{"compound": "neodymium lead vanadium oxide (NdPb2VO6)", "space_group": "C2/c", "method": "PBE+U", "average volume per atom [Å³ per atom]": 14.6}
{"compound": "WMoS3Te", "space_group": "P3m1", "system": "-1.5% biaxial strain in the (0001) plane", "method": "PBE+D3(BJ)", "strain energy [meV per atom]": 7.357, "⟨σ∥⟩ (tension positive) [GPa]": -4.095}
{"compound": "B1 RbCl", "expt.": "static permittivity 5 (at 2 MHz)", "method": "r2SCAN+D4", "low-frequency dielectric constant": 4.7}
{"compound": "GeSi3", "space_group": "R3m", "method": "revPBE", "theoretical bandgap energy [eV]": 0.61}
{"compound": "MnZn", "space_group": "Pm-3m", "system": "+1% biaxial strain in the (110) plane", "expt.": "unstrained Mn0.50Zn0.50 (alloy, β1, CsCl type, Pm-3m): ordered moment 3.4 μB (for Mn, canted, total Mn moment, neutron diffraction)", "method": "DFT-r2SCAN", "density of electronic states g(E) within roughly 0.2 eV on either side of the Fermi level [states/eV per atom]": 0.461, "Fermi velocity averaged over the Fermi surface [10⁵ m/s]": 6.558, "electron spin polarization in an energy window around EF [%]": -40.63, "max. atomic spin moment ms [Bohr magnetons]": 3.893}
{"compound": "Al3As2Sb", "space_group": "P3m1", "method": "PET-OMat-S (machine-learned potential)", "bulk elastic modulus [GPa]": 59}
{"compound": "antiferrodistortive SrTiO3", "system": "under uniaxial strain of +1% in the [001] direction", "expt.": "unstrained SrTiO3 (perovskite, I4/mcm): band gap 3.26 eV (single crystal, 3 K, optical absorption)", "method": "DFT (LDA)", "theoretical bandgap energy [eV]": 1.92}
{"compound": "Ge2BC2", "space_group": "I4/mmm", "method": "r2SCAN+SOC", "average volume per atom [Å³ per atom]": 12.3}
{"compound": "potassium chloride (KCl)", "expt.": "optical gap 7.8 eV (lowest absorption peak)", "method": "DFT-PBEsol", "theoretical bandgap energy [eV]": 4.90}
{"compound": "barium strontium zirconium oxide (BaSrZr2O6)", "space_group": "R3m", "method": "rigid-ion Morse (force field)", "remark": "doubtful; without LO-TO splitting", "maximum zone-center phonon frequency (no LO-TO splitting) [cm^-1]": 956}
{"compound": "α-Ti", "space_group": "P63/mmc", "system": "+2.25% uniaxial strain along [0001], other dimensions held", "method": "GFN1-xTB (tight binding)", "remark": "without LO-TO splitting", "maximum zone-center phonon frequency (no LO-TO splitting) [cm^-1]": 292}
{"compound": "BN", "system": "two-dimensional crystal, isotropic in-plane strain of +3%", "method": "DFT-PBE", "⟨dNN⟩ [Å]": 1.493, "separation of the outermost nuclei along the surface normal [Å]": 0.000, "shortest N–neighbor distance in the first coordination shell [Å]": 1.493, "distance from nitrogen to the furthest atom in its first coordination sphere [Å]": 1.493}
{"compound": "Sc2TaNbRu4Si4", "space_group": "Pm", "system": "+1.12% shear strain between [001] and [100]", "method": "SCAN", "density of electronic states g(E) within roughly 0.4 eV on either side of the Fermi level [states/eV per atom]": 0.473}
{"compound": "copper nickel titanium sulfide (Cu2NiTi3S8)", "space_group": "R-3m", "system": "biaxially strained by +1.6% in the (0001) plane", "method": "DFT-PBE", "cell length a [Å]": 7.104, "lattice parameter c [Å]": 17.27, "density ρ [g/cc]": 3.866, "⟨dNN⟩ [Å]": 2.327, "shortest Ti–neighbor distance in the first coordination shell [Å]": 2.444, "distance from titanium to the furthest atom in its first coordination sphere [Å]": 2.467}
{"compound": "intermetallic YGa3", "space_group": "Pm-3m", "system": "at 10 gigapascals", "method": "DFT-PBEsol", "cell length a [Å]": 4.066, "density ρ [g/cc]": 7.364, "⟨dNN⟩ [Å]": 2.875}
{"compound": "NaBaZrBiO6", "space_group": "P4/nmm", "system": "under uniaxial strain of -1% in the [110] direction", "method": "SCAN", "theoretical bandgap energy [eV]": 1.94}
{"compound": "EuCo2Si2", "space_group": "I4/mmm", "system": "-2% biaxial strain in the (001) plane", "method": "DFT-PBE", "remark": "doubtful", "density of electronic states g(E) within roughly 0.2 eV on either side of the Fermi level [states/eV per atom]": 0.936, "electron spin polarization in an energy window around EF [%]": 50.85}
{"compound": "Ge2BiSbTe5", "space_group": "Cm", "method": "rev-vdW-DF2", "E_form [eV per atom]": -0.10}
{"compound": "indium yttrium aluminum nitride (InYAl2N4)", "space_group": "P3m1", "method": "DFT-r2SCAN", "hole effective mass mh* harmonically averaged over directions [m0]": 0.718}
{"compound": "hafnium zirconium oxide (HfZrO4)", "space_group": "R-3m", "method": "DFT-PBEsol", "cell length a [Å]": 3.564, "lattice parameter c [Å]": 34.93, "density ρ [g/cc]": 8.652, "⟨dNN⟩ [Å]": 2.175, "minimum Zr–neighbor distance d_min [Å]": 2.186}
{"compound": "Al2PSb", "space_group": "R3m", "system": "at 8 gigapascals", "method": "PET-OMat-S (machine-learned potential)", "remark": "without LO-TO splitting", "maximum zone-center phonon frequency (no LO-TO splitting) [cm^-1]": 456}
{"compound": "TiSiO4", "space_group": "F-43m", "system": "initial space group F-43m", "method": "SevenNet-0 (machine-learned potential)", "remark": "without LO-TO splitting", "maximum zone-center phonon frequency (no LO-TO splitting) [cm^-1]": 1060}
{"compound": "Cd2GeSiO6", "space_group": "R3", "method": "DFT-PBE", "remark": "doubtful", "hole effective mass mh* harmonically averaged over directions [m0]": 2.352}
{"compound": "ZrTiSi4", "space_group": "F222", "method": "PET-OMAD-S (machine-learned potential)", "average volume per atom [Å³ per atom]": 15.1}